Calculated properties

NbRhCo4 (space group F-43m)
functional: GGA-PBEsol
volume: 12.0 A^3/atom

Rb$_2$SnH$_6$ (space group Fm$\bar{3}$m)
functional: PET-OMat-S (machine-learned potential)
volume: 18.2 A^3/atom

sodium ozonide (space group P2$_1$)
functional: HSE
remark: doubtful: it relaxed to a cell whose proportions differ from the given one's by over 8%
volume: 13.6 A^3/atom
experiment: NaO3 (Imm2): volume = 13.33 Å³/atom (diffraction)

MgHgZnCdTe4 (space group Cm), -3% biaxial strain in the (010) plane
functional: GAM
volume: 35.1 A^3/atom

ScZrTi$_2$P$_2$ (space group I4mm)
functional: LDA
volume: 15.6 A^3/atom

Sc3VO4Br4 (space group Fmm2), at 1.5 GPa
functional: r2SCAN+D3(BJ)
volume: 18.8 A^3/atom

GaBP$_2$ (space group P$\bar{4}$m2), -1.2% biaxial strain in the (110) plane
functional: rSCAN
volume: 15.4 A^3/atom

SrAgI$_3$Br$_3$ (space group P1)
functional: GGA-PBEsol
volume: 39.9 A^3/atom

Ni$_2$Si$_3$ (space group P6$_3$/mmc)
functional: PET-OMat-S (machine-learned potential)
volume: 13.1 A^3/atom

V3NbN4 (space group I4/mmm)
functional: GFN1-xTB (tight binding)
volume: 7.9 A^3/atom

HfSn$_2$O$_6$ (space group P$\bar{3}$1m), -1.2% uniaxial strain along [0001]
functional: GGA-PBEsol
volume: 12.0 A^3/atom

Nb$_4$Co$_3$Ir (space group I4/mmm), -3% uniaxial strain along [110]
functional: LDA
volume: 13.9 A^3/atom

LaYSeP (space group R3m)
functional: r²SCAN
volume: 25.7 A^3/atom

BaAg2HfSeS3 (space group P1)
functional: r²SCAN
volume: 26.1 A^3/atom

AuCuZnAl (space group F$\bar{4}$3m)
functional: mBEEF
volume: 14.1 A^3/atom

Ba$_2$CoAgC (space group P4/mmm), at 1.5 GPa
functional: HSE
volume: 24.3 A^3/atom

SnPb$_4$SeTe$_4$ (space group C2/m), +2% uniaxial strain along [001]
functional: SG4
volume: 31.7 A^3/atom

Zr$_2$RuSi$_2$ (space group Immm), +0.5% uniaxial strain along [001]
functional: GGA-PBEsol
volume: 16.5 A^3/atom

TaMo$_8$ (space group I4/mmm), at 3 GPa
functional: GGA-PBEsol
volume: 15.4 A^3/atom

La3CuSnSe7 (space group P63, #173), (0001) biaxial strain, ε = -2.4%
functional: MACE-MPA-0 (machine-learned potential)
volume: 26.9 A^3/atom

HfTaN (space group P4/nmm)
functional: HSEsol
volume: 13.8 A^3/atom

CoRu$_3$Ni$_4$ (space group P4/mmm)
functional: r²SCAN
remark: doubtful: the cell isn't fully relaxed
volume: 11.8 A^3/atom

ordered Ta$_{0.5}$Nb$_{0.5}$ (space group Cmme)
functional: HSEsol
volume: 17.6 A^3/atom

CuInSiSe$_4$ (space group I$\bar{4}$)
functional: r²SCAN
volume: 25.2 A^3/atom